With rev-vdW-DF2, we obtain for the (100) surface of SrRuPF [P4/nmm] (10.0 Å film) a calculated band gap of 0.00 eV.

Calculations on the (100) facet of FeLaMnSi2 [I-4m2] (7.9 Å film) with PBEsol+DMFT yield a calculated band gap of 0.00 eV.

Calculations on a (100) film of Ti2Pt2In (about 7 Å thick (on the ordered crystal's own axes), with Cu for the outermost Pt) with HSE06 hybrid DFT yield a calculated band gap of 0.00 eV.

Calculations on the (10-10) facet of Cu2NiPd [R-3m] (5.2 Å film) with HSE06 hybrid DFT yield a calculated band gap of 0.00 eV.

With DFT (PBEsol), we obtain for the (11-20) facet of Al6Au3Co [P3m1] (8.5 Å film) a calculated band gap of 0.00 eV.

Calculations on HfNb2Sn [P21/m] with HSE12s yield a calculated band gap of 0.00 eV.

With HSE06 hybrid DFT, we obtain for the (001) facet of In2S2Se [C2/c] (14.9 Å film) a calculated band gap of 1.55 eV.

Calculations on the (100) facet of Fe2Ge [I4/mmm] (7.6 Å film) with HSE06 hybrid DFT yield a calculated band gap of 0.00 eV.

Calculations on FeCoNi4 [Pm] with BEEF-vdW yield a calculated band gap of 0.00 eV.

Calculations on the (100) surface of BaIr2In5 [Immm] (10.9 Å film) with DFT (PBEsol) yield a calculated band gap of 0.00 eV.

Calculations on C2KRb [Pnma] with HISS yield a calculated band gap of 5.64 eV.

Calculations on the (100) facet of AuGaSe2 [Pna21] (10.1 Å film) with optB86b-vdW yield a calculated band gap of 0.66 eV.

With HSE06 hybrid DFT, we obtain for a sheet of Cu2MoSe4 [I-42m] (1 layer) a calculated band gap of 1.67 eV.

Calculations on the (100) facet of As4B2In3P [Imm2] (3.8 Å film) with DFT (PBEsol) (remark: doubtful: the gap is so narrow that the bands may be crossed or inverted) yield a calculated band gap of 0.07 eV.

With DFT (PBEsol), we obtain for the (110) surface of FeAl [Imma] (9.6 Å film) a calculated band gap of 0.00 eV. As measured, bulk FeAl (Pm-3m) has a band gap of 0 eV (metallic, no gap).

With HSE06 hybrid DFT, we obtain for the (11-20) facet of Al3CuNi [R3m] (5.5 Å film) a calculated band gap of 0.00 eV.